Simulation summary

Formula & Symmetry & System & Method & Remark & Result & experimental value \\
\hline
TiPdSi2 & Pmn21 & -1.5% biaxial strain in the (001) plane & GGA-PBE & - & atomic volume 14.4 Å^3/atom & - \\
Zr3NbO8 & No. 47 & - & SevenNet-l3i5 (machine-learned potential) & - & formation energy -3.00 eV atom⁻¹ & - \\
GaP & No. 123 & - & SCAN & - & formation energy 0.45 eV atom⁻¹ & GaP (zincblende, F-43m): formation enthalpy -0.5193 eV/atom (298 K) \\
Sr4HgCdGe2 & No. 166 & at a pressure of 2 GPa & GGA-PBEsol & - & lattice parameter a 5.373 angstrom; lattice constant c 26.32 angstrom; theoretical density 6.124 g/cm³; average nearest-neighbor distance ⟨d_NN⟩ 3.278 angstrom; min. Hg–1NN distance 3.271 angstrom; maximum first-shell Hg–neighbour separation r_max 3.283 angstrom & - \\
CaS & No. 194 & - & PET-OMat-S+D3(BJ) (machine-learned potential) & - & energy difference ΔE vs. the rock salt (B1) structure 185.4 meV/atom & - \\
LuTaS4 & No. 115 & - & rSCAN & - & calculated band gap 0.00 eV & - \\
ScN & No. 186 & lattice parameters set to GaN values & PBE0 & - & calculated band gap 4.88 eV & unstrained ScN (rock salt, Fm-3m): band gap 1.2 eV (ARPES) \\
TiSiC2 & P3m1 & - & PET-OMAD-S (machine-learned potential) & - & lowest ω_opt(Γ) (< 0 if imaginary) 67.05 1/cm & - \\
RuCuAl4 & No. 123 & - & r²SCAN & doubtful: it includes the strain energy of another functional's geometry & formation energy -0.32 eV atom⁻¹ & - \\
RuPtIr4Si6 & No. 121 & lattice parameters set to RuPtNi4Si6 values & LDA & - & average nearest-neighbor distance ⟨d_NN⟩ 2.314 angstrom; average distance from the Ir site to its 8 nearest neighbors 2.342 angstrom & - \\
Ba2LaTaO6 & No. 148 & - & r²SCAN & without LO-TO splitting & ω_max(Γ) 785 1/cm & - \\
InAl3P2As2 & No. 160 & -1.5% (0001) biaxial strain & PET-MAD-S 1.6 (machine-learned potential) & - & atomic volume 22.5 Å^3/atom & - \\
hexagonal-diamond Ge & - & - & GGA-PBE & - & theoretical density 5.036 g/cm³; average nearest-neighbor distance ⟨d_NN⟩ 2.493 angstrom; lattice parameter a 4.065 angstrom; lattice constant c 6.694 angstrom; average distance from the Ge site to its 4 nearest neighbors 2.496 angstrom & Ge (P63/mmc): a = 3.986, c = 6.577 Å (nanostructure, synchrotron X-ray diffraction); Ge (diamond type, Fd-3m): density 5.35 g/cm³ \\
KNaMg2As2 & No. 99 & +1.5% (100) biaxial strain & GGA-PBE & - & atomic volume 26.3 Å^3/atom & - \\
AlTaO4 & No. 12 & -3% (001) biaxial strain & GGA-PBEsol & - & atomic volume 11.3 Å^3/atom & unstrained AlTaO4 (C2/m): volume 11.73 Å³/atom (diffraction) \\
Ga4TeSe3 & No. 156 & +1.5% [1-100]/[0001] shear strain & HSE06@PBE & - & calculated min. direct gap 1.072 eV & - \\
AlCu & No. 123 & -0.75% strain applied along the [110] axis & GGA-PBEsol & - & calculated band gap 0.00 eV & unstrained AlCu (C2/m): band gap 0 eV (metallic, no gap) \\
Bi6Te5Se & No. 156 & -2% strain applied along the [1-100] axis & GFN1-xTB (tight binding) & - & E_strained − E_unstrained 1.316 meV/atom; uniaxial stress (tension positive) -0.692 GPa & - \\
CaMgAsI & No. 25 & +1% (001) biaxial strain & HSE06@PBE & - & calculated min. direct gap 2.099 eV & - \\
Nowotny–Juza LiZnP & - & - & r2SCAN+D3(BJ) & - & atomic volume 15.1 Å^3/atom & volume 16.08 Å³/atom (diffraction) \\
Ga2Al3As4Sb & No. 160 & - & AM05 & doubtful: the gap is so narrow that the bands may be crossed or inverted & calculated band gap 0.10 eV & - \\
In2NAs & R3m & - & WC & - & density of states within about 0.2 eV of the Fermi energy 0.189 states/eV per atom; Fermi-surface average of v_F 3.789 10⁵ m/s & - \\
L12 ScAl3 & - & - & r²SCAN & - & atomic volume 17.0 Å^3/atom & - \\
Ga3PAs2 & No. 119 & - & r²SCAN & - & calculated band gap 1.38 eV & - \\
CdHgSeTe & No. 156 & - & GGA-PBE & - & formation energy -0.35 eV atom⁻¹ & - \\
hexagonal NiSe & P63/mmc & - & GGA-PBE & - & atomic volume 15.5 Å^3/atom & volume 15.51 Å³/atom (diffraction) \\
Sn2GeSi & No. 12 & +1.5% (100) biaxial strain & LDA & - & E_strained − E_unstrained 4.996 meV/atom; direction-averaged in-plane stress σ_ip (positive for tension) 1.970 GPa & - \\
GeSi2N4 & Pm & -2% uniaxial strain along [001] & GGA-PBE & - & maximum first-shell Si–neighbour separation r_max 1.788 angstrom; average lateral strain 0.590 % & - \\
Mg2HgSeTe2 & No. 156 & - & WC & - & elastic-constant Debye temperature T_D 164.4 K & - \\
ZrTa2C3 & No. 164 & +2.4% strain applied along the [0001] axis & optB88-vdW & - & atomic volume 11.9 Å^3/atom & - \\
Cd2SeTe & No. 156 & - & LDA & - & Hill shear modulus 15.41 GPa; VRH-averaged elastic modulus E 42.05 GPa; C11 73.30 GPa; C12 43.17 GPa; C13 36.59 GPa; C33 85.34 GPa & - \\
CuZn5O6 & No. 156 & +1.5% [11-20]/[0001] shear strain & GGA-PBEsol & - & calculated band gap 0.00 eV & - \\